NbCo2Ge2 [I4/mmm, tetragonal] by rev-vdW-DF2 (remark: doubtful: it includes the strain energy of another functional's geometry) => energy of formation -0.18 eV/atom
Cd2BaRb2S4 [C2/m, monoclinic] by PBEsol+D3(BJ) (remark: doubtful: it includes the strain energy of another functional's geometry) => energy of formation -1.23 eV/atom
AgBa2B2S6 [C2/m, monoclinic] by MACE-MPA-0 (machine-learned potential) => energy of formation -1.01 eV/atom
NiFr2F6 [Fm-3m, cubic] by DFT (PBEsol) => energy of formation -2.20 eV/atom
Zn4FePt5 [P4/mmm, tetragonal] by r2SCAN meta-GGA => energy of formation -0.56 eV/atom
AlAu2Ca [P6_3/mmc, hexagonal] by HSE06 hybrid DFT (remark: doubtful: it includes the strain energy of another functional's geometry) => energy of formation -0.65 eV/atom
rutile NbO2 by DFT (PBEsol) => energy of formation -2.62 eV/atom; vs expt.: formation enthalpy -797 kJ/mol, or -2.75 eV/atom (rutile type)
NiCuNb [Pma2, orthorhombic] by SOGGA => energy of formation -0.05 eV/atom
Rh2VMg [Fm-3m, cubic] by RPA@PBEsol (remark: doubtful: it includes the strain energy of another functional's geometry) => energy of formation -0.44 eV/atom
Pb2CaBr6 [R-3m, rhombohedral] by DFT-LDA (remark: doubtful: it includes the strain energy of another functional's geometry) => energy of formation -1.54 eV/atom
SnInSbTe4, sheet by PET-MAD-S 1.6 (machine-learned potential) => energy of formation -0.26 eV/atom
PtK2F6 [P-3m1, trigonal] by SCAN => energy of formation -2.41 eV/atom; vs expt.: formation enthalpy -2055 kJ/mol (at 298 K, by solution calorimetry)
Ir2TaMg [Fm-3m, cubic] by DFT-LDA => energy of formation -0.51 eV/atom
Pb2HfSnO6 [P4/mmm] by HSE06 hybrid DFT (remark: doubtful: it includes the strain energy of another functional's geometry) => energy of formation -2.01 eV/atom
Na2Sb2SeS3 [R-3m] by DFT (PBEsol) (remark: doubtful: the cell's symmetry or starting geometry may have kept it from a lower structure) => energy of formation -0.66 eV/atom
InScTe2 [R-3m, rhombohedral] by HSE06 hybrid DFT => energy of formation -1.01 eV/atom